Computed values

| compound | space group | system | functional | remark | result | experimental value |
|---|---|---|---|---|---|---|
| K2VMnF6 | Fm-3m | - | HLE16 | - | largest local magnetic moment (spin contribution) 4.728 μ_B | - |
| Al1 O6 Ru1 Sr2 | Fm-3m | - | r2SCAN | not the ground state | largest local magnetic moment (spin contribution) 1.709 μ_B | - |
| ScCo | Pm-3m | - | r²SCAN+SOC | - | largest local magnetic moment (spin contribution) 1.112 μ_B; maximum absolute site-resolved orbital moment m<sub>orb</sub> 0.037 μ_B | - |
| orthorhombic CuGeO3 | Pmma | - | LDA | not the ground state | largest local magnetic moment (spin contribution) 0.342 μ_B | - |
| Mn1 O2 Se2 Sr2 Zn1 | Cm | constrained to the Sr<sub>2</sub>MnZnO<sub>2</sub>S<sub>2</sub> lattice | r²SCAN+rVV10 | - | largest local magnetic moment (spin contribution) 3.824 μ_B | - |
| HgMn3STe3 | Amm2 | on the lattice of HgZn3STe3 | HSEsol | - | largest local magnetic moment (spin contribution) 4.474 μ_B | - |
| F6 Mn1 Pb1 | R-3m | - | r²SCAN+rVV10 | - | largest local magnetic moment (spin contribution) 2.560 μ_B | - |
| Ag1 In1 Mn1 Te3 | P1 | - | PBEsol | - | largest local magnetic moment (spin contribution) 4.130 μ_B | - |
| F4 Tl2 V1 | I4/mmm | biaxial ε<sub>∥</sub> = +2.4%, (001) plane | AM05+U | - | largest local magnetic moment (spin contribution) 2.710 μ_B | - |
| Mg1 Mn2 O3 | C2/m | - | PBEsol+SOC | - | largest local magnetic moment (spin contribution) 4.282 μ_B; maximum absolute site-resolved orbital moment m<sub>orb</sub> 0.001 μ_B | - |
| Cs2 Cu1 F6 K1 | Fm-3m | - | AK13 | - | largest local magnetic moment (spin contribution) 1.121 μ_B | - |
| CoPb2I6 | C2/m | - | r2SCAN | - | largest local magnetic moment (spin contribution) 2.560 μ_B | - |
| Ag1 Br6 Fr2 Mo1 | Fm-3m | - | r²SCANh | - | largest local magnetic moment (spin contribution) 2.447 μ_B | - |
| Ba2 La1 O6 Ru1 | P-1 | pressure: 16 GPa | PBEsol | not the ground state | largest local magnetic moment (spin contribution) 1.587 μ_B | Ba2 La1 O6 Ru1 (P-1) at ambient pressure: ordered moment = 1.96 μB (powder, for Ru, neutron diffraction) |
| Nd2 O3 | C2/m | - | r2SCAN | - | largest local magnetic moment (spin contribution) 2.885 μ_B | Nd2 O3 (P-3m1): ordered moment = 1.87 μB (for Nd, give or take 0.1, at 0.28 K, by neutron diffraction, on a polycrystal) |
| Ca1 Fe2 I6 | C2/m | - | r²SCAN+rVV10 | - | largest local magnetic moment (spin contribution) 3.578 μ_B | - |
| Cr1 Si1 Te3 | R-3 | +2.4% strain along the [1-100] axis, no transverse cell relaxation | HISS | - | largest local magnetic moment (spin contribution) 3.549 μ_B | unstrained Cr1 Si1 Te3 (rhombohedral van der Waals layered, R-3): ordered moment = 2.8 μB (single crystal, for Cr, 2 K, isothermal magnetization) |
| Fr2MoCuI6 | Fm-3m | - | mBJ | not the ground state | largest local magnetic moment (spin contribution) 2.565 μ_B | - |
| Gd1 O4 V1 | P4/nbm | - | optB86b-vdW+U+SOC | - | largest local magnetic moment (spin contribution) 6.801 μ_B; maximum absolute site-resolved orbital moment m<sub>orb</sub> 0.007 μ_B | - |
| Ba1 F6 Ni1 Zn1 | P312 | - | TASK | - | largest local magnetic moment (spin contribution) 1.789 μ_B | - |
| O6 Pb1 Ru1 Te1 | P312 | biaxial ε<sub>∥</sub> = +2%, (0001) plane | PBEsol | - | largest local magnetic moment (spin contribution) 1.193 μ_B; energy difference ΔE with respect to the unstrained lattice 9.052 meV/atom; direction-averaged in-plane stress σ<sub>ip</sub> (positive for tension) 5.086 GPa | - |
| La2InFeO6 | R-3 | - | optB88-vdW+SOC | not the ground state | largest local magnetic moment (spin contribution) 3.945 μ_B; maximum absolute site-resolved orbital moment m<sub>orb</sub> 0.022 μ_B | - |
| Ba2 Cd1 Fe1 | R3m | - | PBEsol | - | largest local magnetic moment (spin contribution) 2.618 μ_B | - |
| LaOsH6 | R-3m | on the lattice of ThOsH6 | r2SCAN | doubtful: the result may have an error that comes from the set-up or the analysis | largest local magnetic moment (spin contribution) 0.430 μ_B | - |